DFT results

When an isolated sheet of beta-copper(I) iodide [#164] (2-layer-thick film) is calculated with SCAN, the computed band gap is 2.21 eV. Experimentally, bulk CuI (F-43m) has a band gap of 2.95 eV (298 K). We ran rVV10 on GaHgITe [#156] and found that its bulk modulus is 24 GPa. When As on the Sn site (8-fold site) in AgLa2Rh4Sn3 [#21] (1-in-9 replacement) is calculated with GGA-PBEsol, the substitution energy is -0.26 eV. We ran r²SCAN on the neutral Cu vacancy in Co2CuNi3 [#164] (36 atoms/cell) and found that its mean outward shift of the defect site's first shell of neighbours is -0.040 Å and its largest shift of a host atom is 0.044 Å. When the (11-20) surface of Ca2Au2PSb [P3m1] (6.7 Å film) is calculated with HSE, the ionization potential is 4.68 eV. We ran rMS-RPBEl on the neutral Se vacancy (site 4 of 6) in Hf2Se3Te [#156] (36-atom simulation cell, with respect to the elemental phases) (remark: doubtful: it includes the strain energy of another functional's geometry) and found that its defect formation energy is 3.38 eV. We ran optB88-vdW on B2Pt6Y [#191] and found that its density of states within about 0.4 eV of the Fermi level is 0.309 states/eV per atom. We ran GGA-PBEsol on the neutral C self-interstitial in C7Hf6Ti [#166] (42-atom simulation cell, with respect to the elemental phases) (remark: doubtful: it relaxed to a cell whose proportions differ from the given one's by over 8%) and found that its defect formation energy is 2.41 eV. When the (11-20) surface of ScAgGe [P-6m2] (10.8 Å film) is calculated with vdW-DF-cx, the computed band gap is 0.00 eV. We ran PBEsol+DMFT on a (110) thin film of SnTi3 (~10 Å thick, outermost Sn replaced by Pb) and found that its largest lasting moment of a d shell in the paramagnet is 0.731 μB, its largest instantaneous moment of a d shell is 1.802 μB and its mass enhancement of the quasiparticles is 1.462. When CeMg [#221] is calculated with r²SCAN, the volume is 29.2 Å³ per atom. Measurements on it find a volume of 29.61 Å³/atom (diffraction). When the neutral Si vacancy in CoIrSi2Sr2 [#115] (24-atom simulation cell, with respect to the elemental phases) is calculated with r²SCAN, the defect formation energy is 3.42 eV. We ran r²SCAN+SOC on CuGa3Pd4Y2 [#115] and found that its density of states within about 0.4 eV of the Fermi level is 0.508 states/eV per atom. We ran r²SCAN+rVV10 on the AlGeNi (110) surface [#216] (thickness t = 5.9 Å) and found that its work function is 4.73 eV. When the Mo5TaV4 (101) surface [#123] (thickness t = 9.0 Å) is calculated with HSE, the work function is 3.93 eV. We ran mBEEF on the neutral Cd vacancy (site 2 of 3) in Cd3MgSe4 [#156] (32-atom simulation cell, with respect to the elemental phases) (remark: doubtful: it includes the strain energy of another functional's geometry) and found that its defect formation energy is 3.74 eV.